Calculated properties

alpha-Ta2SrO6, at the r2SCAN geometry
functional: DD-RSH-CAM with spin-orbit coupling
computed smallest valence-to-conduction band separation at the same k-point: 6.06 eV
experiment: band gap 4.4 eV (orthorhombic)

CsDyZnTe3 [Cmcm], on the r2SCAN+rVV10 structure
functional: G₀W₀@HSE06
remark: 4f levels left out
computed smallest valence-to-conduction band separation at the same k-point: 2.83 eV
experiment: band gap 2.12 eV (orthorhombic, approximate)

trigonal calcium iodide CaI2 [P-3m1]
functional: HSE06
computed smallest valence-to-conduction band separation at the same k-point: 5.41 eV

rock-salt AgF, at the r2SCAN geometry
functional: HISS
computed smallest valence-to-conduction band separation at the same k-point: 4.06 eV
experiment: smallest direct gap 4.63 eV (single crystal, direct transition at zone centre)

Sr2AlNbO6 [Fm-3m]
functional: HSE06
computed smallest valence-to-conduction band separation at the same k-point: 4.61 eV

orthorhombic Li4GeS4 [Pnma]
functional: vdW-DF-cx
computed smallest valence-to-conduction band separation at the same k-point: 2.50 eV
experiment: band gap 4.13 eV (orthorhombic)

OsSb2 [Pnnm], on the r2SCAN structure
functional: HSE06
computed smallest valence-to-conduction band separation at the same k-point: 1.44 eV

tetragonal BiOI, at the r2SCAN+rVV10 geometry
functional: G₀W₀@r2SCAN
computed smallest valence-to-conduction band separation at the same k-point: 3.06 eV
experiment: smallest direct gap 1.94 eV (298 K, optical absorption)

scheelite-type MoBaO4 [I4_1/a]
functional: optB88-vdW
computed smallest valence-to-conduction band separation at the same k-point: 3.97 eV
experiment: optical gap 4.3 eV (scheelite, powder, solid-state synthesis at 900 C, crystallite size 154 nm, UV-Vis absorption)

Be2C [Fm-3m]
functional: PBE0
computed smallest valence-to-conduction band separation at the same k-point: 5.85 eV

cubic MnKF3
functional: LDA
computed smallest valence-to-conduction band separation at the same k-point: 2.19 eV

CaSi2B2O8 [Pnma]
functional: BLYP
computed smallest valence-to-conduction band separation at the same k-point: 5.66 eV

orthorhombic CsGeB3O7 [Pna2_1]
functional: PBE
computed smallest valence-to-conduction band separation at the same k-point: 4.56 eV
experiment: band gap 5.76 eV

rock-salt CsF [Fm-3m], at the r2SCAN geometry
functional: G₀W₀@HSE06
computed smallest valence-to-conduction band separation at the same k-point: 9.95 eV

monoclinic cadmium phosphide CdP4 [P2_1/c], at the r2SCAN geometry
functional: HISS
computed smallest valence-to-conduction band separation at the same k-point: 1.45 eV
experiment: band gap 0.91 eV

monoclinic Sn2P2S6 [Pc]
functional: BLYP
remark: it relaxed far from the starting structure
computed smallest valence-to-conduction band separation at the same k-point: 2.64 eV

Tl2Cu2SnS4 [Ibam]
functional: r2SCAN0
computed smallest valence-to-conduction band separation at the same k-point: 2.63 eV

cubic erbium aluminum oxide Er3Al5O12 [Ia-3d]
functional: PBE0
remark: 4f levels left out
computed smallest valence-to-conduction band separation at the same k-point: 7.22 eV

rock-salt NdN, at the r2SCAN geometry
functional: r2SCAN0
remark: 4f levels left out
computed smallest valence-to-conduction band separation at the same k-point: 1.56 eV

cubic Sc2O3
functional: PBEsol
computed smallest valence-to-conduction band separation at the same k-point: 3.87 eV
experiment: band gap 6.0 eV (cubic)

orthorhombic NaInTe2O6 [Pbca]
functional: B3LYP
computed smallest valence-to-conduction band separation at the same k-point: 4.71 eV

vacancy-ordered double perovskite Rb2TeBr6, at the r2SCAN+rVV10 geometry
functional: HSE06
computed smallest valence-to-conduction band separation at the same k-point: 2.76 eV

marcasite-type RuSb2 [Pnnm]
functional: vdW-DF2
computed smallest valence-to-conduction band separation at the same k-point: 0.46 eV
experiment: smallest direct gap 0.79 eV (orthorhombic marcasite-type, single crystal, along c, infrared reflectivity)

KF [Fm-3m], on the r2SCAN structure
functional: HSE06 with spin-orbit coupling
computed smallest valence-to-conduction band separation at the same k-point: 8.24 eV
experiment: band gap 10.7 eV (rocksalt)

orthorhombic Mg2GeSe4 [Pnma], at the r2SCAN geometry
functional: r2SCAN0
computed smallest valence-to-conduction band separation at the same k-point: 3.46 eV
experiment: band gap 2.02 eV (orthorhombic, single crystal)

natrotantite (Ta4Na2O11)
functional: HSE06
computed smallest valence-to-conduction band separation at the same k-point: 5.18 eV
experiment: smallest direct gap 4.5 eV (powder, UV-vis diffuse reflectance)

tetragonal Ag2KPS4 [I-42m]
functional: r2SCANh
computed smallest valence-to-conduction band separation at the same k-point: 2.76 eV

monoclinic lead bismuth selenide Pb7Bi4Se13 [C2/m]
functional: HSE06+D3
computed smallest valence-to-conduction band separation at the same k-point: 0.83 eV
experiment: band gap 0.29 eV (monoclinic)

Bi12GeO20 [I23], on the r2SCAN structure
functional: DD-r2SCANH with spin-orbit coupling
computed smallest valence-to-conduction band separation at the same k-point: 4.04 eV

β-GeS2 [P21/c]
functional: MS2
computed smallest valence-to-conduction band separation at the same k-point: 2.95 eV

orthorhombic cesium vanadium oxide CsVO3 [Pbcm], at the r2SCAN geometry
functional: HISS
computed smallest valence-to-conduction band separation at the same k-point: 5.48 eV

orthorhombic HgSO4 [Pmn2_1]
functional: PBE0
computed smallest valence-to-conduction band separation at the same k-point: 4.47 eV